Cr1 N1 [I4/mmm, No. 139]
functional: BEEF-vdW
bulk modulus K: 240 GPa
experiment: Cr1 N1 (Pnma): bulk modulus = 262 GPa (powder, 295 K, synchrotron XRD in a diamond-anvil cell)

Co2 Mn1 Pt1 [P4/mmm, No. 123]
functional: SevenNet-l3i5 (machine-learned potential)
bulk modulus K: 145 GPa

LaRhTl4Si2 [P4/mmm]
functional: DFT (PBEsol)
bulk modulus K: 70 GPa

Co4 Sc3 V1 [P4/mmm, No. 123]
functional: SevenNet-0 (machine-learned potential)
bulk modulus K: 165 GPa

Bi1 Pd5 [Cmme, No. 67]
functional: MACE-MPA-0 (machine-learned potential)
bulk modulus K: 139 GPa

Hf3 Pb1 [Cmcm, No. 63]
functional: SevenNet-0 (machine-learned potential)
remark: doubtful
bulk modulus K: 107 GPa

HfSi3C4 [P-43m], Imm2 order with 50% unlike pairs
functional: DFT (PBEsol)
bulk modulus K: 195 GPa

Ga3 Hf1 Pt4 Sr2 [P-4m2, No. 115]
functional: SevenNet-l3i5 (machine-learned potential)
bulk modulus K: 98 GPa

Al1 Nb1 O6 Pb2 [Fm-3m, No. 225], constrained to the Ba2AlNbO6 lattice
functional: vdW-DF2
bulk modulus K: 128 GPa

full-Heusler TiRu2Ga
functional: DFT (PBEsol)
bulk modulus K: 236 GPa

RbBrF2 [R-3m], on the lattice of CsBrF2
functional: DFT (r2SCAN)
bulk modulus K: 6 GPa

Mg4ZnS4Se [R3m]
functional: SevenNet-0 (machine-learned potential)
bulk modulus K: 54 GPa